Compound	Space group	Functional	Magnetic moment [μ_B/atom]	observed
LiCrBr4	P2/m	r2SCAN+U+rVV10	0.00	-
BaRhB	P4/nmm, tetragonal	r2SCAN+rVV10	0.00	-
Ag2NiGaF7	Imma, orthorhombic	r2SCAN+U	0.00	-
pyrochlore Y2Mn2O7	-	r2SCAN+U	0.55	saturation moment per atom 0.4818 μB (powder, 5 K, magnetization versus field)
Ca2V3O8	C2/m	r2SCAN+U	0.23	-
FeCoAs	P-62m	DFT (r2SCAN)	0.00	-
Ti6PdSb	Pm-3	DFT (r2SCAN)	0.00	-
spinel zinc chromite	-	r2SCAN+U	0.00	-
CaFe3Ti4O12	Im-3	r2SCAN+U	0.60	-
ZrCoIrIn	F-43m	DFT (r2SCAN)	0.00	-
Cu2TcCl6	R-3	r2SCAN+rVV10	0.00	-
Fe3GeTe2	P63/mmc	r2SCAN+rVV10	1.16	saturation moment per atom 0.7391 μB (2 K, vibrating-sample magnetometry)
Mg2V4O9	C2/c, monoclinic	DFT (r2SCAN)	0.40	-
Ca5Ir3O12	P-62m, hexagonal	DFT (r2SCAN)	0.08	-
Ni(VO)2(PO4)2	P21/c	r2SCAN+U	0.00	-
Sc2N	R-3m, rhombohedral	DFT (r2SCAN)	0.04	-